## Zn2Co2Er [P4/nmm, no. 129]
DFT (PBE) results
cell volume per atom: 15.8 Å^3/atom

## VMg2O4 [Fd-3m, no. 227], NM calculation
DFT (PBEsol) results
cell volume per atom: 10.4 Å^3/atom

## Ca3AsBi [Pm-3m, no. 221]
DFT (PBEsol) results
cell volume per atom: 32.6 Å^3/atom

## zinc-blende CdS [F-43m]
DFT-LDA results
cell volume per atom: 23.7 Å^3/atom
measured: volume = 24.81 Å³/atom (diffraction)

## Zn3Ni4La2Ge3 [P6/mmm, no. 191], biaxially strained by -2.4% in the (0001) plane
DFT (PBEsol) results
cell volume per atom: 15.6 Å^3/atom

## TiLaNO2 [Pmma, no. 51]
DFT (PBEsol) results
cell volume per atom: 12.1 Å^3/atom

## SbMnO3 [P6_3/mmc, no. 194]
SevenNet-l3i5 (machine-learned potential) results
cell volume per atom: 13.5 Å^3/atom

## TaCo3 [R-3m], +1.2% biaxial strain in the (0001) plane
DFT (PBEsol) results
cell volume per atom: 11.7 Å^3/atom
measured: unstrained TaCo3 (R-3m): volume = 12.21 Å³/atom (diffraction)

## AlIn2N3 [Cmc2_1, no. 36]
DFT (PBEsol) results
cell volume per atom: 13.6 Å^3/atom

## zirconium disulfide (ZrS2) [Pca2_1, no. 29], [100] axis strained uniaxially by -1.5%
PET-OMAD-S (machine-learned potential) results
cell volume per atom: 19.4 Å^3/atom

## TiCd2GeO6 [R3, no. 146]
SevenNet-0 (machine-learned potential) results
cell volume per atom: 12.1 Å^3/atom

## rock-salt germanium monosulfide
r2SCAN+SOC results
cell volume per atom: 19.6 Å^3/atom
measured: GeS (Pnma): volume = 20.48 Å³/atom (diffraction)

## PdPtF8 [C2, no. 5]
DFT (PBE) results
cell volume per atom: 13.7 Å^3/atom

## CuAu-ordered GaAlAs2 [P-4m2], -1.5% biaxial strain in the (001) plane
DFT-LDA results
cell volume per atom: 21.8 Å^3/atom

## SnCr3O8 [C2/m, no. 12], biaxially strained by +1.5% in the (001) plane
DFT-LDA results
cell volume per atom: 9.9 Å^3/atom

## trigonal magnesium bismuthide
PBE+D3(BJ) results
cell volume per atom: 27.1 Å^3/atom

## NiAuSn8 [C222], +2% biaxial strain in the (001) plane
DFT (PBEsol) results
cell volume per atom: 24.1 Å^3/atom

## Si3C [P3m1, no. 156]
SevenNet-0 (machine-learned potential) results
remark: doubtful: it relaxed to a cell whose proportions differ from the given one's by over 8%
cell volume per atom: 14.3 Å^3/atom

## Ni4Co2FeMn [Pmm2, no. 25], [100] axis strained uniaxially by +1%
MACE-MPA-0 (machine-learned potential) results
cell volume per atom: 11.4 Å^3/atom

## Ni3MgO4 [R-3m, no. 166]
MACE-MPA-0 (machine-learned potential) results
cell volume per atom: 9.6 Å^3/atom

## ZnMgO2 [Cm, no. 8], [001] axis strained uniaxially by +1.5%
DFT (PBE) results
cell volume per atom: 12.3 Å^3/atom

## Ta3Ge4Si2 [C222, no. 21], [001] axis strained uniaxially by +2%
r2SCAN meta-GGA results
cell volume per atom: 15.7 Å^3/atom

## GaSb [R-3m]
DFT (PBEsol) results
cell volume per atom: 28.8 Å^3/atom

## AlGaSc2N4 [P4/mmm, no. 123]
PET-OMAD-S (machine-learned potential) results
cell volume per atom: 10.2 Å^3/atom

## CsKMoF6 [F-43m], +0.8% uniaxial strain along [111]
PET-OMat-S (machine-learned potential) results
cell volume per atom: 20.6 Å^3/atom

## B2 AuMg [Pm-3m, no. 221]
r2SCAN+D4 results
cell volume per atom: 17.2 Å^3/atom
measured: volume = 17.48 Å³/atom (diffraction)

## CdMg3F8 [Cmcm, no. 63]
DFT (PBE) results
cell volume per atom: 12.7 Å^3/atom

## Zr2TiO6 [Immm, no. 71]
r2SCAN meta-GGA results
cell volume per atom: 10.4 Å^3/atom

## rock-salt InP [Fm-3m]
DFT (PBE) results
cell volume per atom: 21.2 Å^3/atom
measured: InP (F-43m): volume = 25.27 Å³/atom (diffraction)

## NiCO3 [R-3c], +1% uniaxial strain along [11-20]
DFT (PBEsol) results
cell volume per atom: 8.8 Å^3/atom
measured: unstrained NiCO3 (R-3c): volume = 8.98 Å³/atom (diffraction)

## SnHfPb2O6 [P4/mmm, no. 123]
MACE-MPA-0 (machine-learned potential) results
cell volume per atom: 14.1 Å^3/atom

## magnesium orthosilicate (Mg2SiO4) [Fd-3m, no. 227], [110] axis strained uniaxially by -0.8%
DFT (PBEsol) results
cell volume per atom: 9.4 Å^3/atom
measured: unstrained Mg2SiO4 (Fd-3m): volume = 9.36 Å³/atom (diffraction)